ScBi2AlO6 [R3]
functional: DFT (r2SCAN)
ΔE_f: -2.2 eV atom⁻¹

A7 Sb, at 4.5 GPa
functional: PBE+D3(BJ)
lowest optical phonon frequency at Γ (imaginary shown as negative): 79.81 cm⁻¹

WMoN2 [P3m1], -1% biaxial strain in the (0001) plane
functional: DFT (PBE)
lattice constant a: 5.675 Å
lattice parameter c: 5.757 Å
mass density: 12.73 g/cm3
mean nearest-neighbor separation: 2.154 Å
shortest center-to-vertex distance in the N coordination polyhedron: 2.137 Å
longest center-to-vertex distance in the N coordination polyhedron: 2.229 Å

Mn2ZnTe3 [P-3m1], -1.5% uniaxial strain along [0001], other dimensions held
functional: DFT (r2SCAN)
density of electronic states g(E) within roughly 0.2 eV on either side of the Fermi level: 0.439 states/eV per atom
spin polarisation in the vicinity of the Fermi level: 9.34 %
maximum site-projected spin moment: 4.158 Bohr magnetons

MoSTe [R3m], at 4 GPa
functional: TASK
calculated lowest direct bandgap: 1.884 eV

CoNiAl2 [P4/mmm], +3% shear strain between [100] and [001]
functional: SevenNet-l3i5 (machine-learned potential)
ΔE vs. the undeformed cell: 2.874 meV/atom
shear stress: 2.587 GPa

SnPbSTe [Pmn2_1], -3% biaxial strain in the (010) plane
functional: rev-vdW-DF2
ΔE vs. the undeformed cell: 11.81 meV/atom
mean in-plane stress σ_∥ (positive = tensile): -1.631 GPa

ordered CoNiSi0.5Ge0.5 [Pm], +1.5% uniaxial strain along [001]
functional: DFT (PBEsol)
density of electronic states g(E) within roughly 0.4 eV on either side of the Fermi level: 0.755 states/eV per atom
ΔE vs. the undeformed cell: 1.717 meV/atom
uniaxial stress σ (positive in tension): 3.270 GPa

Sb2Ga2PAs3 [R3m]
functional: DFT (r2SCAN)
remark: doubtful: it includes the strain energy of another functional's geometry
ΔE_f: 0.0 eV atom⁻¹

Lu2BiAlO6 [I4/m]
functional: DFT (PBE)
remark: doubtful: it includes the strain energy of another functional's geometry
ΔE_f: -2.3 eV atom⁻¹

GaPO4 [I-4], +1.2% uniaxial strain along [110]
functional: DFT (PBEsol)
ΔE vs. the undeformed cell: 0.093 meV/atom
uniaxial stress σ (positive in tension): 0.396 GPa

ZrSiC2 [P3m1]
functional: HSEsol
calculated lowest direct bandgap: 1.211 eV

high quartz (SiO2), +1% biaxial strain in the (10-10) plane
functional: DFT (PBEsol)
calculated lowest direct bandgap: 5.638 eV
experiment: unstrained SiO2 (P42/mnm): optical gap = 8.75 eV (single crystal, 290 K, optical absorption threshold)

RuIr2VO8 [Cmm2]
functional: DFT (PBEsol)
ΔE_f: -1.3 eV atom⁻¹

Cs2In2Br3F3 [R3m], +2.4% biaxial strain in the (0001) plane
functional: PET-OMat-S (machine-learned potential)
cell volume per atom: 31 Å^3/atom

V2CO [R-3m], -1% biaxial strain in the (0001) plane
functional: DFT (PBE)
cell volume per atom: 9 Å^3/atom